Simulation summary

When cobalt(II) selenide (space group No. 194) is calculated with DFT-r2SCAN (remark: doubtful), the average Fermi velocity is 3.066 10⁵ m/s.
We ran DFT-PBEsol on Pr₂NiO₄ (space group No. 139) and found that its total magnetic moment per atom is 0.42 μB per atom.
When Au (space group Fm-3m) is calculated with DFT-r2SCAN, the bulk modulus is 155 GPa. In experiments on Au (Fm-3m), the bulk modulus is 173.2 GPa (298 K, isothermal).
When hafnium disulfide (space group No. 164) (on the lattice of HfSe2) is calculated with PBE+D3(BJ), the Hill-averaged shear modulus GH is 18.11 GPa, the VRH-averaged elastic modulus E is 40.69 GPa, the stiffness matrix element C11 is 114.7 GPa, the stiffness matrix element C12 is 13.84 GPa and the stiffness matrix element C13 is -2.32 GPa.
We ran DFT (LDA) on Au₂CuSn (space group No. 156) (at 8 GPa) and found that its calculated band gap is 0.00 eV.
We ran SCAN on MoSnS4 (space group P-4m2) (on the lattice of HfSnS4) and found that its DOS near EF (about ±0.2 eV) is 0.843 states/eV per atom.
When HfCo₄Al₈ (space group No. 139) (+3% biaxial strain in the (110) plane) is calculated with DFT-PBEsol, the average volume per atom is 14.0 Å3/atom.
When Sb2Se3 (space group C2/m) is calculated with PBE+D3, the enthalpy of formation is -0.21 eV per atom. Experimentally, Sb2Se3 (Pnma) has a formation enthalpy of -127.7 kJ/mol (298 K).
We ran DFT-r2SCAN on YLuAl2O6 (space group I-42m) (at 15 GPa) and found that its lowest zone-center optical phonon frequency (negative if imaginary) is -178.0 cm^-1.
When Nb2CoAlS2 (space group Pm) (-1% uniaxial strain along [100]) is calculated with DFT-PBE, the average volume per atom is 15.3 Å3/atom.
We ran DFT-PBE on an atomically thin sheet of BiSbTe₃ (+0.75% biaxial strain in its plane) and found that its calculated band gap is 0.76 eV.
We ran DFT-PBE on Pb₂ZnReO₆ (space group No. 225) and found that its total magnetic moment per atom is 0.06 μB per atom.
When MoPd2NiGe2 (space group P-4m2) is calculated with DFT-r2SCAN, the enthalpy of formation is -0.12 eV per atom.
When AuIn₃As₂Se₂ (space group No. 115) is calculated with PET-OMAD-S (machine-learned potential) (remark: without LO-TO splitting), the highest-frequency Γ mode without LO–TO splitting is 215 cm^-1.
When hafnium silicate (space group No. 65) (+1.5% shear strain between [010] and [100]) is calculated with HSE06@PBE, the calculated band gap is 3.78 eV. In the lab, unstrained HfSiO4 (amorphous) shows a band gap of 6.0 eV.
We ran SCAN on CaPbHfTiO₆ (space group No. 113) and found that its direction-averaged hole mass mh (harmonic mean) is 1.518 m_0.
We ran DFT-PBE on NaCl-type sodium iodide (+1% biaxial strain in the (111) plane) and found that its calculated Eg^dir is 3.442 eV. As measured, unstrained NaI (rock salt, Fm-3m) has a band gap of 5.9 eV (mostly low-temperature values).
When an atomically thin sheet of ZrSSe is calculated with DFT-PBEsol, the EA is 5.38 eV.
We ran DFT (LDA) on FeCo2Ni3 (space group P2/m) (+1% biaxial strain in the (001) plane) and found that its DOS near EF (about ±0.2 eV) is 1.099 states/eV per atom, its degree of spin polarisation around EF is -61.66 %, its max. atomic spin moment ms is 2.422 μB, its strain energy is 3.204 meV/atom and its average in-plane normal stress (+ tensile, − compressive) is 5.090 GPa.
When Al₂NP (space group No. 160) is calculated with PBE+D3, the lowest zone-center optical phonon frequency (negative if imaginary) is 151.7 cm^-1.
When WMo₃SeTe₇ (space group No. 6) (+2.4% biaxial strain in the (001) plane) is calculated with rev-vdW-DF2, the average volume per atom is 25.5 Å3/atom.
We ran DFT-PBE on Ga₆P₄AsSb (space group No. 8) and found that its enthalpy of formation is -0.32 eV per atom.
When CaPd₅ (space group No. 191) (-1.6% biaxial strain in the (0001) plane) is calculated with DFT-PBE, the calculated band gap is 0.00 eV.
When MgCdSSe (space group No. 160) is calculated with vdW-DF, the lowest zone-center optical phonon frequency (negative if imaginary) is 50.28 cm^-1.
When gallium nitride (at 1.5 GPa) is calculated with r²SCAN+rVV10, the average volume per atom is 11.2 Å3/atom. Experiment gives GaN (P63mc) at ambient pressure a volume of 11.52 Å³/atom (diffraction).
We ran EAM (force field) on WMo₆ (space group No. 69) (remark: without LO-TO splitting) and found that its highest-frequency Γ mode without LO–TO splitting is 282 cm^-1.
We ran PET-MAD-S 1.6 (machine-learned potential) on monoclinic cadmium orthotellurate (+2% biaxial strain in the (001) plane, other dimensions held) and found that its strain energy is 10.53 meV/atom and its average in-plane normal stress (+ tensile, − compressive) is 6.316 GPa.
We ran SevenNet-l3i5 (machine-learned potential) on KLaSn₂O₆ (space group No. 123) and found that its average volume per atom is 13.8 Å3/atom.
We ran DFT-PBE on InAl₇N₈ (space group No. 6) (on the lattice of GaAl7N8) and found that its lowest zone-center optical phonon frequency (negative if imaginary) is 101.6 cm^-1, its ε∞ (isotropic average) is 4.800 and its polarization-averaged long-wavelength refractive index is 2.191.
When BaSrHf2O6 (space group Fm-3m) is calculated with DFT-PBEsol, the conduction-band effective mass is 0.47 m_0.
We ran DFT-r2SCAN on TiV₂NbSi₄ (space group No. 25) and found that its density ρ is 5.204 g/cm³, its mean NN distance is 2.553 angstrom, its cell parameter a is 3.265 angstrom, its unit cell dimension b is 7.712 angstrom, its c is 4.498 angstrom and its average distance from the V site to its 12 nearest neighbors is 2.754 angstrom.
We ran DFT-PBEsol on trippkeite (copper(II) metaarsenite) and found that its max. atomic spin moment ms is 0.606 μB.